DFT results

Formula; Symmetry; System; observed; Theory; Remark; Result
SrAu2Cu; R-3m; (11-20) surface, 11.1 Å film; -; hybrid DFT (HSE06); doubtful: it includes the strain energy of another functional's geometry; surface formation energy 0.8 J/m^2
La1 Rh2 Ti2 (100) surface; I4/mmm, tetragonal; 8.5 Å slab; -; DFT (r2SCAN); -; surface formation energy 1.7 J/m^2
Mg3 Sc1 Y2 (110) surface; P4/mmm, tetragonal; 7.8 Å slab; -; DFT (PBEsol); -; work function 3.7 eV
Ni1 Pt1; C2/m, monoclinic; silver substitutional on nickel (next to 4 Ni and 8 Pt), 1 out of 16; -; HISS; doubtful: the cells may be in different spin or electronic states, so their differences needn't come from the stated change; "average DOS within approximately ±0.4 eV of the Fermi level 0.317 states/eV per atom; degree of spin polarisation around EF -22.47 %; cell spin magnetic moment 19.05 Bohr magnetons; maximum local spin moment 1.433 Bohr magnetons"
Fe2 S2 Tl1; I4/mmm, tetragonal; -; -; DFT (PBEsol); -; atomic volume 17 Å^3/atom
Bi2SO6; C2/c; H substituting for O (site 1 of 3), 8.33% H; -; DFT (r2SCAN); -; "lattice constant a 14.58 Å; cell parameter along the b axis 4.276 Å; cell length c 8.163 Å; mean distance between the dopant and the closest atom 1.357 Å; per-atom volume change ΔV/V0 3.692 %"
C3 Si4 Sn1; R3m, rhombohedral; -; -; DFT (r2SCAN); -; average DOS within approximately ±0.2 eV of the Fermi level 0.112 states/eV per atom
Cs2AsBr5; I4mm; neutral Br vacancy (site 2 of 2), 32-atom cell, from the pure elements; -; DFT (PBEsol); -; formation energy E_f 1.8 eV
Al1 Nb5 Sn2 (101) surface; I4/mcm, tetragonal; 11.6 Å slab; -; DFT (PBEsol); -; work function 4.2 eV
Ag1 Au4 Ni1 (101) surface; P4/mmm, tetragonal; 11.1 Å slab; -; DFT (LDA); -; average DOS within approximately ±0.2 eV of the Fermi level 0.738 states/eV per atom
Ca1 Cu1 O2 (110) surface; Cmmm, orthorhombic; 8.1 Å slab; -; DFT (r2SCAN); -; surface formation energy 1.3 J/m^2
columbite TiO2; -; -; TiO2 (Pbcn): optical gap 3.18 eV (nanostructure, roughly, taken as an indirect gap, at an unstated temperature, by EELS and diffuse reflectance, on a nanocrystalline powder); DFT (LDA); -; "calculated maximum gap around the Fermi energy 2.594 eV; calculated HOMO-LUMO gap 2.594 eV"
Cr2B; Fddd; (010) surface, 7.3 Å film; Cr2B (Fddd): work function 2.46 eV (extrapolated to 0 K from linear high-temperature dependence); DFT (r2SCAN); -; work function 4.0 eV
Cu1 K1 Te1 (11-20) surface; P-6m2, hexagonal; 19.7 Å slab; -; SevenNet-l3i5 (machine-learned potential); -; surface formation energy 0.3 J/m^2
Pt7 Rh3 (100) surface; C2/m, monoclinic; 13.7 Å slab; -; DFT (r2SCAN); -; "mean NN distance 2.674 Å; extent of the slab's atomic coordinates along the surface normal 12.12 Å; minimum nearest-neighbour distance 2.629 Å"
Pb4 S3 Te1; Amm2, orthorhombic; -; -; AM05; -; "calculated maximum gap around the Fermi energy 0.429 eV; calculated HOMO-LUMO gap 0.429 eV"